Simulation summary

With PBEsol+SOC, we obtain for B1 CrN (001) (slab thickness = 18.2 Å) (remark: not the ground state) a density of states within about 0.2 eV of the Fermi level of 1.153 states/eV per atom, a largest spin moment on one atom of 2.619 μB and a largest orbital moment on one atom, in size of 0.039 μB.
With GGA-PBEsol, we obtain for LaScO$_{4}$ [#8] a median energy of the optical transitions of 7.488 eV.
Calculations on YScGa$_{6}$Al$_{4}$N$_{12}$ [#5] with GGA-PBEsol (remark: doubtful: it relaxed to a cell whose proportions differ from the given one's by over 8%) yield an onset of strong absorption (10 per μm) of 3.632 eV, a reflectance at 589 nm of 19.79 %, a refractive index at 589 nm of 2.603, an extinction coefficient at 589 nm of 0.000, a refractive index at 193 nm of 2.444 and an extinction coefficient at 193 nm of 1.894.
Calculations on La$_{2}$SnPbO$_{2}$ [#99] with HSE yield a volume of 23.7 Å³ per atom.
With GGA-PBEsol, we obtain for the (111) surface of L12 TiIr3 [Pm-3m] (11.1 Å film) a work function of 5.15 eV.
With HSE, we obtain for As at the S position (As$_\text{S}$) (site 3 of 3) in Cu$_{2}$HgSnS$_{4}$ [#31] (x_As = 6.25%) a calculated widest gap near the Fermi level of 0.569 eV and a calculated gap between filled and empty levels of 0.000 eV. In experiments on undoped Cu2HgSnS4 (I-42m), the band gap is 0.83 eV (powder, UV/Vis/NIR diffuse reflectance).
Calculations on Li$_{2}$SiSe$_{3}$ [#36] with GGA-PBEsol yield a density of 3.406 g/cm³, a mean distance to the nearest neighbour of 2.343 Å, a lattice constant a of 12.16 Å, a lattice constant b of 7.102 Å, a lattice constant c of 6.296 Å and a mean distance from Se to its nearest neighbour of 2.264 Å.
Calculations on Ta substituting for Hf in Hf2Si [I4/mcm] (1 in 16) with PET-MAD-S 1.6 (machine-learned potential) yield a substitution energy of 0.27 eV.
Calculations on Pd$_{6}$Al$_{5}$ [#71] with GGA-PBEsol yield a volume of 14.7 Å³ per atom.
With HSE, we obtain for the neutral Sb self-interstitial (Sb$_\text{i}$) in Ba$_{2}$AuSb [#123] (32 atoms per supercell) a density of states within about 0.4 eV of the Fermi level of 0.308 states/eV per atom.
With HSE, we obtain for Al$_{4}$PAs$_{2}$Sb [#82] a density of 3.599 g/cm³, a mean distance to the nearest neighbour of 2.446 Å, a lattice constant a of 5.746 Å, a lattice constant c of 11.47 Å and a mean distance from Al to its 4 nearest neighbours of 2.489 Å.
With r²SCAN, we obtain for the (001) surface of Pd5Ni4 [Immm] (10.8 Å film) a density of states within about 0.2 eV of the Fermi level of 0.869 states/eV per atom, a spin polarisation near the Fermi level of -66.04 % and a largest spin moment on one atom of 1.160 μB.